crystal, symmetry, case, experimental value, theory, remark, result
ZrFe6Ge6, P6/mmm, "+2.4% biaxial strain in the (11-20) plane, other dimensions held", "unstrained ZrFe6Ge6 (P6/mmm): ordered moment = 1.96 μB (for Fe, 2 K, powder neutron diffraction)", r²SCAN, -, density of electronic states g(E) within roughly 0.4 eV on either side of the Fermi level 0.475 states/eV per atom; spin polarization around the Fermi energy -20.56 %; largest atomic spin magnetic moment 2.634 μB; strain energy 15.29 meV per atom; ⟨σ∥⟩ (tension positive) 7.166 GPa
SnSi3Ge4, P-4m2, -, -, HSE03, -, calculated band gap Eg 0.62 eV
monoclinic Mo4Se5S3, Cm, uniaxial strain ε = -1% along [010], -, r2SCAN+D3(BJ), -, calculated Eg (direct) 1.557 eV
orthorhombic-I HfO2, Pbca, -, "HfO2 (monoclinic, P21/c): band gap = 6.0 eV (approximate)", HSE06@PBE, -, calculated band gap Eg 5.88 eV
orthorhombic AgCuAl, Imm2, at 3 GPa, -, vdW-DF, -, density of electronic states g(E) within roughly 0.2 eV on either side of the Fermi level 0.232 states/eV per atom; average vF 11.01 10⁵ m/s
rhombohedral KBiTe2, R-3m, "ε_biax = +1.6% in the (0001) plane, all other strains zero", -, GGA-PBE, without LO-TO splitting, highest-frequency Γ mode without LO–TO splitting 118 cm^-1
zinc-blende InP, F-43m, +1.5% uniaxial strain along [110], -, PET-MAD-S 1.6 (machine-learned potential), -, "strain energy 1.213 meV per atom; uniaxial stress (+ tensile, − compressive) 1.105 GPa"
cubic VFe2Al, Fm-3m, -, -, SevenNet-0 (machine-learned potential), -, lowest zone-center optical phonon frequency (negative if imaginary) 124.0 cm^-1
tetragonal CeBa2NbO6, P4/mmm, -, -, GGA-PBE, -, V/N 16.2 Å³/atom
orthorhombic W2Ti2Si3Ge, Pmm2, +1% isotropic strain within the (010) plane, -, SCAN, -, density of electronic states g(E) within roughly 0.2 eV on either side of the Fermi level 0.384 states/eV per atom
cubic red copper oxide, Pn-3m, -, electron mass = 0.96 m_e, GGA-PBE, -, electron effective mass m* 0.92 m_0
elemental bismuth-I, -, -, "highest zone-centre phonon = 98 cm⁻¹ (rhombohedral (A7), Raman)", PET-OMat-S (machine-learned potential), without LO-TO splitting, highest-frequency Γ mode without LO–TO splitting 93 cm^-1